DFT results

1. EuAuP [P6₃/mmc]: r2SCAN+U, with Eu²⁺ and U = 5 eV r2SCAN+U energy of the lowest unoccupied 4f state 8.6 eV, r2SCAN+U energy of the highest occupied 4f state -1.7 eV
2. Tl₂Cu₂HfTe₄ [C222]: r2SCAN+rVV10 computed band gap E_g 0.86 eV
3. Li₃MgNi₄O₈ [P1̄]: r²SCAN density 4.97 g/cm^3, energy relative to competing phases 14 meV per atom, cohesive energy 4.66 eV per atom
4. NaTl3VCl6 [R-3m]: r2SCAN+U computed direct gap E_g^dir 1.94 eV
5. sodium hydroxide (NaOH) [Cmcm]: r2SCAN+rVV10 V/N 9.3 Å3/atom; vs measured: NaOH (P21/m): volume 10.98 Å³/atom (diffraction)
6. PaCBr [Pmmn]: r2SCAN+rVV10 V/N 25.3 Å3/atom
7. UPtAs [F4̄3m]: r²SCAN magnetization M 0.00 μB/atom
8. Li3Ni4Zn5Ga4 [P-43m]: r²SCAN magnetization M 0.00 μB/atom
9. boron oxide (B₂O₃) [P6₃/m]: HSE computed band gap E_g 8.47 eV; vs measured: B2O3 (amorphous): optical gap 7.2 eV
10. Be₃NbN₃ [P6̄m2]: r²SCAN density 4.85 g/cm^3, energy relative to competing phases 23 meV per atom, cohesive energy 5.83 eV per atom
11. CaCu3Si4O12 [Im-3]: r²SCAN maximum magnetic moment on an individual atom 0.69 μ_B, saturation magnetisation μ_0M_s 0.21 T, magnetic energy difference ΔE = E_other − E_FM (lowest-energy other order) 1 meV per magnetic atom
12. chlorine azide (N₃Cl) [Cmc2₁]: r2SCAN+D4 V/N 18.9 Å3/atom
13. Li₄AgBiS₄ [R3̄m]: r2SCAN+rVV10 formation energy from the elements -0.99 eV per atom
14. La₂Ru₃Si₃ [P4/nmm]: r²SCAN density 7.19 g/cm^3, energy relative to competing phases 3 meV per atom, cohesive energy 6.00 eV per atom, Fermi-level density of states 0.50 per eV per atom
15. copper germanium selenide (Cu₂GeSe₃) [C2]: GGA-PBE magnetization M 0.00 μB/atom
16. Ba₂CuUO₆ [I4/m]: r2SCAN+U maximum magnetic moment on an individual atom 0.65 μ_B, saturation magnetisation μ_0M_s 0.00 T, magnetic energy difference ΔE = E_other − E_FM (lowest-energy other order) -2 meV per magnetic atom